Simulation summary

| compound | space group | case | expt. | method | remark | result |
|---|---|---|---|---|---|---|
| Sc-Zr-Sn compound ScZrSn | P63/mmc | - | - | DFT-r2SCAN | - | shear modulus μ 49 GPa; Young's modulus 124 GPa |
| Mg3TeSe2 | Cmc21 | - | - | r2SCAN+rVV10 | - | K0 46 GPa |
| Zn2InGaO5 (zinc indium gallium oxide) | P63/mmc | - | band gap = 3.23 eV (powder, optical gap) | DFT-HSE06 | - | computed lowest direct bandgap 3.07 eV; computed band gap with SOC 3.05 eV; density ρ 6.20 g cm⁻³; E_compound − E_competing phases 13 meV atom⁻¹ |
| Hg3BeSe4 (mercury beryllium selenide) | I-42m | - | - | r2SCAN+rVV10 | - | density ρ 7.58 g cm⁻³; E_compound − E_competing phases 38 meV atom⁻¹; cohesive energy per atom 2.49 eV atom⁻¹ |
| Ca3MoO6 (calcium molybdenum oxide) | R-3 | - | - | DFT-HSE06 | - | computed Eg 4.11 eV |
| Heusler Co2HfSn | Fm-3m | - | - | DFT-r2SCAN | - | average energy of a set of vacancies 1.42 eV |
| HgZnS2 | R3m | (11-20) surface | - | DFT-r2SCAN | - | ionization potential (IP) 5.88 eV |
| Sr-Au compound Sr7Au3 | P63mc | - | volume = 38.00 Å³/atom (diffraction) | r2SCAN+rVV10 | - | mean atomic volume 37.7 Å³ per atom |
| Ca7Ge3N2 (021) surface | Cmmm | - | - | DFT-r2SCAN | - | surface energy per unit area 0.90 J/m^2 |
| Ca2VO4Cl | Pbcm | - | density = 3.06 g/cm³ (spodiosite type, orthorhombic, directly measured density) | DFT-r2SCAN | - | density ρ 3.09 g cm⁻³; E_compound − E_competing phases -15 meV atom⁻¹; cohesive energy per atom 5.77 eV atom⁻¹ |
| Cd-Bi compound CdBi | C2/m | (001)-oriented surface | - | r2SCAN+D4 | - | work function φ 4.14 eV |
| Mg-In compound Mg7In4 | C2/m | - | - | DFT-r2SCAN | - | K0 46 GPa |
| Hf3CAs | Cmcm | - | - | DFT-r2SCAN | - | ΔE_F* (r2SCAN) -2.848 eV |
| ScInTe3 | R3m | (0001) surface | - | r2SCAN+rVV10 | may be polar | surface energy per unit area 0.23 J/m^2 |
| Rh-Hf-Sn compound Rh2HfSn | I4/mmm | (112)-oriented surface | - | the study of adsorption in HSE06 (starting from r2SCAN's structures) | - | Cl adsorption energy (HSE06) -1.77 eV; adsorption energy E_ads of CO calculated with the HSE06 hybrid functional -1.39 eV; HSE06 adsorption energy of Cl relative to that of CO -0.39 eV |
| YInS3 (yttrium indium sulfide) | P21/m | - | - | HSEsol | - | computed lowest direct bandgap 3.01 eV; computed band gap with SOC 2.98 eV; density ρ 3.68 g cm⁻³ |
| GdSbTe3 | R3m | - | - | DFT-HSE06 | - | computed lowest direct bandgap 1.10 eV |
| LuCuO2 (lutetium copper oxide) | R-3m | - | - | DFT-r2SCAN | - | K0 136 GPa |
| CdGa2SnAs4 (cadmium gallium tin arsenide) | I-42m | (100)-oriented surface | - | r2SCAN+rVV10 | - | surface energy per unit area 0.85 J/m^2 |
| ecandrewsite (ZnTiO3) | - | nickel interstitial defect | - | the study of a defect (r2SCAN, against HSE06's band edges) | - | mid-gap defect formation energy in the most favourable chemical-potential limit 0.46 eV; interstitial formation energy at mid-gap (elemental reference) 0.46 eV |
| TlNi3O6 (thallium nickel oxide) | C2/m | - | - | DFT-r2SCAN | - | K0 117 GPa |
| BaSb2O(BO3)2 | P63/m | - | - | r2SCAN+rVV10 | - | shear modulus μ 18 GPa; Young's modulus 49 GPa |
| Ba3MnNb2O9 (barium manganese niobium oxide) | P-3m1 | neutral vacancy on the oxygen sublattice, O-rich conditions | - | r2SCAN+U | - | defect formation energy 6.22 eV |
| In2Ti2O7 (indium titanium oxide) | Fd-3m | - | - | r2SCAN+rVV10 | - | density ρ 5.95 g cm⁻³; E_compound − E_competing phases 105 meV atom⁻¹; cohesive energy per atom 5.80 eV atom⁻¹ |
| rocksalt ZrN (100) surface | Fm-3m | - | - | RPBE | on (100), next to Zr | RPBE energy barrier for dissociative chemisorption of H2(g) 0.80 eV; DFT-RPBE transition state energy for dissociative chemisorption of H2 0.80 eV; final-state energy EFS for H2 dissociation (adjacent fragments, RPBE) 0.35 eV |
| Ni4Be3Ge (nickel beryllium germanide) | P4/mmm | (112)-oriented surface | - | DFT-r2SCAN | - | r²SCAN adsorption energy E_ads of molecularly adsorbed NH3 -0.91 eV |
| Pd13Si2 | P-1 | - | - | DFT-r2SCAN | - | shear modulus μ 36 GPa; Young's modulus 102 GPa |
| NbCuSi2 (niobium copper silicide) | P4/nmm | (001)-oriented surface | - | DFT-r2SCAN | on the Cu side of (001), next to Cu | dissociative adsorption barrier of gas-phase H2 (r2SCAN) 0.271 eV; E_ads(dissociated H2, adjacent fragments, r2SCAN) -0.36 eV; ETS for H2 dissociation in r2SCAN 0.27 eV |
| KNi2S2 (potassium nickel sulfide) | P-3m1 | - | - | DFT-r2SCAN | - | density ρ 4.17 g cm⁻³; E_compound − E_competing phases 100 meV atom⁻¹; cohesive energy per atom 3.89 eV atom⁻¹; DOS(EF) 0.76 per eV per atom |
| CaRh2B2 | Fddd | neutral Ca vacancy | - | DFT-r2SCAN | - | total magnetic moment change ΔM upon vacancy formation 0.00 μ_B |
| Ca2TiO4 (calcium titanium oxide) | Pbam | (111)-oriented surface | - | DFT-r2SCAN | - | surface energy per unit area 0.89 J/m^2 |
| Cu2GaTe3 (copper gallium telluride) | Cc | (110)-oriented surface | - | r2SCAN+rVV10 | - | surface energy per unit area 0.55 J/m^2 |